At the MACE-MPA-0 (machine-learned potential) level, O6 Pb2 Ti1 Zr1 in No. 99 shows an enthalpy of formation of -2.51 eV/atom. At the HSE06 level, Ti$_{2}$AlN MAX phase (remark: doubtful: it includes the strain energy of another functional's geometry) shows an enthalpy of formation of -1.27 eV/atom. According to r2SCAN, Ga1 Mo1 Sb1 in No. 107 has a ρ$_{calc}$ of 9.249 g/cm³, a ⟨d$_{NN}$⟩ of 2.769 angstrom, a lattice constant a of 3.461 angstrom, a lattice parameter c of 8.617 angstrom and a Ga-site bond length averaged over the 10 nearest neighbours of 2.848 angstrom. According to Vashishta (force field), wurtzite InP (ε = +1.5% along [1$\bar{1}$00], all other strain components zero) has an E$_{strained}$ − E$_{unstrained}$ of 1.876 meV/atom and a uniaxial stress (tension positive) of 1.535 GPa. According to LDA, PtNi2Ga in P4/mmm has a D(E) averaged from about 0.2 eV below to about 0.2 eV above E$_{F}$ of 0.991 states/eV per atom, a mean carrier speed at the Fermi energy of 2.448 10⁵ m/s, a spin polarisation of the electronic states near the Fermi level of -21.26 % and a maximum spin magnetic moment on a single atom of 0.248 Bohr magnetons. According to PBEsol, Pb1 Se1 Sr4 Te4 in No. 8 has an enthalpy of formation of -1.51 eV/atom. At the LDA level, Cu3 Li1 in No. 221 shows a lowest zone-center optical phonon frequency (negative if imaginary) of 182.7 cm⁻¹. At the LDA level, Cd1 Mg1 S4 Zn2 in No. 111 shows an atomic volume of 20.7 A^3/atom. According to PBEsol+SOC, Mn3 N1 in No. 187 has a calculated band gap of 0.00 eV. According to PBEsol, Nb2 Ru2 Ta1 V3 in No. 69 has a longitudinal sound velocity v$_{l}$ (polycrystalline) of 5.950 km s⁻¹, a shear sound speed (polycrystalline) of 3.079 km s⁻¹ and a Debye temperature derived from elastic moduli of 419.1 K. According to PET-OMat-S (machine-learned potential), C38-type MnAlGe has an atomic volume of 14.9 A^3/atom. Experiment gives it a volume of 15.15 Å³/atom (diffraction). According to DD-RSH-CAM, GeSb2S4 in R-3m has a calculated band gap of 0.61 eV. According to HISS, Cu2 I4 Mn1 in No. 121 (in the Cu$_{2}$CoI$_{4}$ lattice) has a maximum spin magnetic moment on a single atom of 4.672 Bohr magnetons. According to PBEsol, Al1 V5 in No. 65 has a bulk elastic modulus of 179 GPa. At the PBEsol level, Al1 Hf1 Ni1 Zn1 in No. 216 shows an elastic constant C$_{44}$ of 68.51 GPa, a ħω_p (directional average) of 5.172 eV, a bulk resistivity × MFP, directional mean of 12.07 10⁻¹⁶ Ω m², a Hill-averaged Poisson ratio of 0.349, a longitudinal sound velocity v$_{l}$ (polycrystalline) of 4.746 km s⁻¹ and a shear sound speed (polycrystalline) of 2.283 km s⁻¹. At the PET-OMat-S+D3(BJ) (machine-learned potential) level, Cd2 Mg3 Te6 Zn1 in No. 156 shows a bulk elastic modulus of 40 GPa. At the r2SCAN level, Hf2 Pt1 W3 in No. 166 shows an enthalpy of formation of -0.28 eV/atom. At the r²SCAN+rVV10 level, Fe1 Ga1 in No. 63 (remark: not the ground state) shows a D(E) averaged from about 0.2 eV below to about 0.2 eV above E$_{F}$ of 0.428 states/eV per atom, a mean carrier speed at the Fermi energy of 4.839 10⁵ m/s, a spin polarisation of the electronic states near the Fermi level of -39.13 % and a maximum spin magnetic moment on a single atom of 2.529 Bohr magnetons. According to HSE06, As1 Cu1 Na2 S4 in No. 121 has a lowest zone-center optical phonon frequency (negative if imaginary) of 69.29 cm⁻¹. According to PET-MAD-S 1.6 (machine-learned potential), As2 Ga4 N1 P1 in No. 111 has a lowest zone-center optical phonon frequency (negative if imaginary) of 90.82 cm⁻¹. At the r²SCAN+SOC level, N3 Ta1 W2 in No. 157 shows an atomic volume of 12.1 A^3/atom. At the AM05 level, Au1 Ga2 La1 in No. 166 ((0001)-plane biaxial strain: +1.5%) shows a calculated band gap of 0.00 eV. At the PBEsol level, Hf2TaAu in P4/mmm shows an enthalpy of formation of -0.26 eV/atom. According to PET-OMat-S (machine-learned potential), Al3 In1 N2 P2 in No. 156 has a G$_{VRH}$ of 45.63 GPa, a VRH Young's modulus of 118.1 GPa, an elastic constant C$_{11}$ of 140.0 GPa, an elastic constant C$_{12}$ of 52.74 GPa, an elastic constant C$_{13}$ of 68.71 GPa and an elastic constant C$_{33}$ of 231.0 GPa. At the GFN1-xTB (tight binding) level, As1 In5 P3 Sb1 in No. 8 (remark: without LO-TO splitting) shows a maximum zone-center phonon frequency (no LO-TO splitting) of 340 cm⁻¹. At the LDA level, L12 Fe$_{3}$Ga (under +1.5% shear between [001] and [110]) shows a D(E) averaged from about 0.2 eV below to about 0.2 eV above E$_{F}$ of 0.473 states/eV per atom, a mean carrier speed at the Fermi energy of 2.917 10⁵ m/s, a spin polarisation of the electronic states near the Fermi level of -28.26 %, a maximum spin magnetic moment on a single atom of 2.356 Bohr magnetons, an E$_{strained}$ − E$_{unstrained}$ of 1.142 meV/atom and a shearing stress of 2.136 GPa. Experimentally, unstrained Fe3Ga (Fm-3m) has an ordered moment of 2.18 μB (for Fe, 298 K, site D). At the PBEsol level, Hf1 Ir1 Rh1 Sn1 in No. 119 (remark: without LO-TO splitting) shows a maximum zone-center phonon frequency (no LO-TO splitting) of 194 cm⁻¹. According to r2SCAN, As7 B1 Ga5 In1 in No. 160 (-1.5% uniaxial strain parallel to [0001]) (remark: without LO-TO splitting) has a maximum zone-center phonon frequency (no LO-TO splitting) of 638 cm⁻¹. According to LDA, Ag1 Ga2 Li1 S4 in No. 121 ((001)-plane biaxial strain: +2.4%) has an E$_{strained}$ − E$_{unstrained}$ of 5.829 meV/atom and a half-trace of the in-plane stress tensor (compression negative) of 1.922 GPa. According to r2SCAN, Al1 As4 Ga2 In2 P1 in No. 8 (remark: doubtful) has an orientationally averaged electronic relative permittivity ε$_{r}$,∞ of 10.68 and an orientationally averaged refractive index in the long-wavelength limit of 3.269. At the PBEsol level, Hf1 Mo4 Zr1 in No. 216 shows an EPC constant λ of 0.286 and a conduction-electron mean free path at room temperature of 10.03 nm. At the BLYP level, Mn1 O3 Zr1 in No. 148 shows a magnetization M of 0.00 μB/atom.